DFT results

* MgNi4P2 (space group P42/mnm): r²SCAN formation energy -0.57 eV atom⁻¹
* MgTi2VO6 (space group R3): PBE formation energy -2.76 eV atom⁻¹
* LuInSe2 (space group R-3m): r²SCAN+rVV10 formation energy -1.44 eV atom⁻¹
* Ba4Mn2Nb2O11 (space group C2/m): r²SCAN+U formation energy -2.98 eV atom⁻¹
* YReIr (space group Imma), nonmagnetic calculation: r²SCAN formation energy -0.55 eV atom⁻¹
* HfTiN2 (space group R-3m): r²SCAN formation energy -1.89 eV atom⁻¹
* SrCaPb (space group R-3m): r²SCAN formation energy -0.69 eV atom⁻¹
* NaVF6 (space group Fm-3m): r²SCAN+U formation energy -2.93 eV atom⁻¹
* V2O5 (space group I41): r²SCAN formation energy -2.41 eV atom⁻¹; vs experiment: V2O5 (Pmmn): formation enthalpy -1558 kJ/mol (298 K)
* vaterite-type YBO3 (space group C2/c): r²SCAN formation energy -3.38 eV atom⁻¹
* IrSBr (space group C2/m): r²SCAN+rVV10 formation energy -0.38 eV atom⁻¹
* Cu2MgSiS4 (space group Pmn21): PBE formation energy -0.72 eV atom⁻¹
* PdTl2Pb2 (space group P4/mnc): r²SCAN formation energy -0.07 eV atom⁻¹
* kaolinite Al2Si2O5(OH)4: r²SCAN+D4 formation energy -2.45 eV atom⁻¹; vs experiment: formation enthalpy -4098.6 kJ/mol (kaolinite, 298 K)
* Sr2Bi2Ni3O12 (space group P312): r²SCAN formation energy -1.45 eV atom⁻¹
* Ga5Al(BO3)6 (space group P-3): r²SCAN formation energy -2.44 eV atom⁻¹
* Th2ICl7 (space group C2): r²SCAN+rVV10 formation energy -2.39 eV atom⁻¹
* Ba4Pt2Sn (space group I-42d): r²SCAN formation energy -0.74 eV atom⁻¹
* NH4Cl5 (space group Imm2): r²SCAN+D4 formation energy -0.46 eV atom⁻¹
* Bi2CoO2F4 (space group P-1): r²SCAN+U formation energy -2.13 eV atom⁻¹
* SrBe2P2 (space group I4/mmm): r²SCAN+rVV10 formation energy -0.85 eV atom⁻¹
* Li2WO4-IV (space group C2/c): HSE06 formation energy -2.23 eV atom⁻¹; vs experiment: Li2WO4 (R-3): formation enthalpy -2.373 eV/atom
* Cr2O3F (space group Pc): r²SCAN+U formation energy -2.35 eV atom⁻¹
* PbWO4 (space group Cmc21): r²SCANh formation energy -1.98 eV atom⁻¹; vs experiment: PbWO4 (I41/a): formation enthalpy -1121 kJ/mol, or -1.937 eV/atom (298 K, Kubaschewski's thermochemical tables)